Calculated properties

Crystal, Symmetry, Case, Functional, Remark, Result, experiment
PbCdSeTe, R3m, at a pressure of 3 GPa, GGA-PBEsol, -, atomic volume 26.1 Å3/atom, -
ordered GaTe₀.₅Se₀.₅, P6̄m2, (0001) in-plane biaxial strain of -2.4%, PBE+D3(BJ), without LO-TO splitting, highest phonon wavenumber at q = 0 (without LO–TO splitting) 299 cm-1, -
AlSb, F-43m, -1.5% uniaxial strain along [001], SevenNet-0 (machine-learned potential), -, strain energy per atom 0.822 meV atom⁻¹; stress along the uniaxial loading direction (positive for tension) -0.570 GPa, -
Fe₃Ni₄, C2/m, -, GGA-PBE, -, a 10.79 Å; b-axis lattice constant 2.527 Å; unit cell dimension c 6.186 Å; calculated density 8.446 g/cm^3; mean nearest-neighbor separation 2.485 Å; conventional unit cell angle β 110.3 degrees, -
Fe₃Co₄Pt, Cmmm, +2.4% uniaxial deformation along [001], r²SCAN, -, density of states within about 0.2 eV of the Fermi energy 0.526 states/eV per atom; spin polarization P close to the Fermi level -52.47 %; largest on-site spin moment 3.029 Bohr magnetons, -
IrRhAl₂, P4/mmm, "+2% biaxial strain in (001), no Poisson relaxation", GGA-PBEsol, without LO-TO splitting, highest phonon wavenumber at q = 0 (without LO–TO splitting) 401 cm-1, -
15R-SiC, R3m, -1% biaxial strain in the (0001) plane, AM05, -, effective mass of electrons 0.35 m_e, "unstrained SiC (15R, R3m): electron mass = 1 m_e"
Li₂Mg₃As₂Te, P4/mmm, -, PET-OMAD-S (machine-learned potential), without LO-TO splitting, highest phonon wavenumber at q = 0 (without LO–TO splitting) 381 cm-1, -
rock-salt HgTe, Fm-3m, -, r²SCAN, -, C44 16.15 GPa; Hill-averaged Poisson ratio 0.351; polycrystalline longitudinal elastic wave velocity v_l 2.832 km/s; transverse acoustic velocity v_T in polycrystalline form 1.357 km/s; Debye characteristic temperature from elastic data 149.0 K, "HgTe (F-43m): Poisson's ratio = 0.344 (isotropic average of measured elastic constants), longitudinal speed of sound = 2.76 km/s (298 K), Debye temperature = 141.5 K"
InGaAl₂O₆, R3, "R3-type order, 88% pairs of dissimilar atoms", MS2, doubtful: it includes the strain energy of another functional's geometry, relative energy vs. the R3 ordering with 25% heteroatomic pairs 13.32 meV atom⁻¹, -
L12 Fe3Ga, Pm-3m, -, revPBE, -, atomic volume 12.6 Å3/atom, volume = 12.67 Å³/atom (diffraction)
YTlO₃, R32, -, r²SCAN, -, hole effective mass (harmonic mean over directions) 1.925 m_e; modulus of rigidity (Hill average) 43.24 GPa; Hill-averaged Young's modulus 117.7 GPa; C11 228.5 GPa; C12 132.7 GPa, -